First-principles data

formula, space group, case, method, remark, volume [Å^3/atom], experiment
PbSiP2, P3m1, -3% biaxial strain in the (0001) plane, rev-vdW-DF2, -, 25, -
tetragonal BaPbTa2O6 (barium lead tantalum oxide), No. 123, -, GGA-PBEsol, -, 13, -
monoclinic GaAlIn2ScN5, No. 8, -, LDA, -, 13, -
trigonal Ir-Ni-Cu compound Ir5NiCu4, No. 156, -, GGA-PBEsol, -, 13, -
rhombohedral MnFe3Si4 (manganese iron silicide), No. 146, under biaxial strain of -0.8% in the (0001) plane, MACE-MPA-0 (machine-learned potential), -, 11, -
HfGeSi2O8, P3, -0.8% biaxial strain in the (0001) plane, GGA-PBEsol, -, 18, -
tetragonal Si3Ge7, No. 119, +1.6% [100] uniaxial strain, Tersoff (force field), -, 22, -
monoclinic K2CaCd2Te4 (potassium calcium cadmium telluride), No. 12, -, HSE06, -, 36, -
AgGa2PSe2, I-4m2, -, GGA-PBEsol, -, 23, -
HfCo4Ga3, I4/mmm, -, GGA-PBEsol, -, 12, -
orthorhombic Cu-Pt-Au compound Cu7PtAu, No. 44, under biaxial strain of +1.6% in the (100) plane, r²SCAN, -, 13, -
rhombohedral TaNb4N5 (tantalum niobium nitride), No. 166, under 3 GPa pressure, MACE-MPA-0 (machine-learned potential), -, 11, -
beta1-AlCu3, -, +0.5% [111] uniaxial strain, LDA, -, 12, -
cubic Rh-Al compound Rh7Al, No. 225, -, WC, -, 14, -
tetragonal Ru-Co-Al compound RuCo2Al3, No. 123, -, SevenNet-l3i5 (machine-learned potential), -, 12, -
cubic Ta-Co compound TaCo2, No. 227, in the ferromagnetic phase, WC, -, 12, TaCo2 (Fd-3m): volume 12.59 Å³/atom (diffraction)
tetragonal PdCo2GeSi2, No. 123, under 6 GPa pressure, GGA-PBEsol, -, 12, -
cubic Ce-Ga compound CeGa, No. 221, -, GGA-PBEsol, -, 23, -
Ca2Cu3AlPb4, P-4m2, -, GGA-PBEsol, -, 23, -
tetragonal Nb4MoGe3 (niobium molybdenum germanide), No. 140, -, optPBE-vdW, -, 17, -
Fe4Co2PdNi, P4mm, -, MACE-MPA-0 (machine-learned potential), doubtful: it relaxed to a cell whose proportions differ from the given one's by over 8%, 12, -
tetragonal Sr3Mo2Se7 (strontium molybdenum selenide), No. 139, -, PET-OMat-S (machine-learned potential), -, 27, -
triclinic C22H10Cl4N2, No. 2, under 1 GPa pressure, HSE06+D3(BJ), -, 11, "C22H10Cl4N2 (P-1) at ambient pressure: volume 12.57 Å³/atom (174 K, diffraction)"
C10H12N2O4, P-1, -, rVV10, -, 9, "volume 9.23 Å³/atom (294 K, diffraction)"
cubic HfRh3B (hafnium rhodium boride), No. 221, -, CHGNet 0.3.0 (machine-learned potential), -, 14, -
rhombohedral Cr2MnGeS6, No. 146, "R3 chemical order, 100% hetero-pairs", PET-OMat-S (machine-learned potential), -, 17, -
UNi5, F-43m, -, MACE-MPA-0 (machine-learned potential), -, 13, -
Ti5Ni3Pd3Al, Imm2, -, PET-OMat-S (machine-learned potential), -, 14, -
monoclinic Y3ScGa2Se6 (yttrium scandium gallium selenide), No. 8, under biaxial strain of +1.6% in the (100) plane, HSE06, -, 25, -
rhombohedral Ag-Cu-Al compound Ag2CuAl4, No. 160, under biaxial strain of -2% in the (0001) plane, MACE-MPA-0 (machine-learned potential), -, 16, -
monoclinic CoSbS3, No. 12, -, LDA, -, 19, -
Si3Ge5, R3m, +1.5% biaxial strain in the (0001) plane, HSE06, -, 22, -